DFT results

intermetallic Sc$_6$Co$_3$NiZn$_2$ in I4mm
functional: r2SCAN
remark: doubtful
mean atomic volume: 16.6 Å³ per atom

HfNb2CN2 in Immm
functional: HSE06
average DOS within approximately ±0.2 eV of the Fermi level: 0.271 states/eV per atom

AlN in F-43m, at 4 GPa
functional: LDA
mean atomic volume: 10.1 Å³ per atom
experiment: AlN (P63mc) at ambient pressure: volume 10.43 Å³/atom (diffraction)

La3YSe6 in P3m1
functional: MACE-MPA-0 (machine-learned potential)
E$_f$: -1.92 eV per atom

Mg4Ag3Ga in P4/mmm
functional: HSE06
theoretical electronic band gap: 0.00 eV

zinc hafnium nitride ZnHfN$_2$ in P3m1, at a pressure of 5 GPa
functional: PET-OMat-S+D3(BJ) (machine-learned potential)
mean atomic volume: 11.7 Å³ per atom

Hf2TiCoV4Ge4 in Amm2
functional: SCAN+rVV10
E$_f$: -0.46 eV per atom

intermetallic Hf$_4$CoMg in P4/mmm
functional: r2SCAN
a-axis length: 3.167 angstrom
unit-cell parameter c: 12.01 angstrom
theoretical density: 10.99 g/cc
nearest-neighbor distance averaged over all atoms: 2.930 angstrom
average bond length from Mg to its 12 closest atoms: 3.194 angstrom

RuOI$_2$ in Immm
functional: HSE06+D3(BJ)
remark: without LO-TO splitting
maximum zone-center phonon frequency (no LO-TO splitting): 790 1/cm

intermetallic NiAu in P4/nmm, at a pressure of 2 GPa
functional: r2SCAN
average DOS within approximately ±0.2 eV of the Fermi level: 0.705 states/eV per atom
⟨v$_F$⟩: 3.416 10⁵ m/s
degree of spin polarisation around E$_F$: -62.83 %
largest local magnetic moment (spin contribution): 0.742 Bohr magnetons

intermetallic TaNb$_2$Co$_2$Mo in Cmmm
functional: SG4
lowest optical phonon frequency at Γ (imaginary shown as negative): 66.92 1/cm

Mg$_2$Pb$_3$S$_3$Se$_2$ in R$\bar{3}$m
functional: r2SCAN
harmonic mean of the directional hole effective masses: 0.267 m0